DFT results

WTaGeSi3 (Amm2)
functional: SevenNet-l3i5 (machine-learned potential)
enthalpy of formation: -0.2 eV per atom

Cs2NbSbO6 (Fm-3m)
functional: LDA
electron effective mass: 0.31 m_0

chalcopyrite CuInSe2 (I-42d), (110) surface, 8.1 Å film
functional: r2SCAN
valence band maximum below the vacuum level: 5.2 eV
lab value: CuInSe2 (I-42d): ionisation energy = 5.65 eV (single crystal, (011) face, photoelectron spectroscopy)

ordered Zr0.5Ti0.5Si2 (F222), neutral Ti-on-Zr antisite defect, 36-atom simulation cell
functional: PBE
D(E) averaged from about 0.4 eV below to about 0.4 eV above EF: 0.368 states/eV per atom